tetragonal Mn2NaRbP2 [P4/nmm] | r2SCAN+rVV10 | largest atomic magnetic moment: 3.81 μ_B | saturation magnetic polarisation Js: 0.00 T | energy of the lowest non-ferromagnetic order relative to the ferromagnetic state: -507 meV per magnetic atom
orthorhombic BaSe [Immm] | r2SCAN+rVV10 | volume: 32.4 Å3/atom [observed: BaSe (Fm-3m): volume = 35.94 Å³/atom (diffraction)]
orthorhombic GaIn2Mg [Cmcm] | r²SCAN | volume: 23.5 Å3/atom
triclinic SrRu2SiBi2 [P-1] | r²SCAN | formation energy: -0.48 eV atom⁻¹
rhombohedral Ir2SnBa4O12 [R-3m] | r²SCAN (remark: the magnetic order is undecided) | magnetization M: 0.00 μB per atom
monoclinic MoCu5O4 [P21/c] | r²SCAN | formation energy: -0.95 eV atom⁻¹
Re4Ir5B [P-6m2] | r²SCAN | formation energy: -0.20 eV atom⁻¹
Ni12Ga7GeAs4 [P1], (01-1) surface, no spin | r²SCAN | surface energy: 1.44 J/m²
CuAu-type BiNa (211) | r2SCAN+rVV10 | surface energy: 0.44 J/m²
triclinic VAlO4 [P-1] | r²SCAN | computed E_gap: 2.33 eV
trigonal W10O3N15 [P3m1] | HSE06 | volume: 10.4 Å3/atom
tetragonal Hg2CuPtPd2 [P4mm] | r²SCAN | formation energy: -0.18 eV atom⁻¹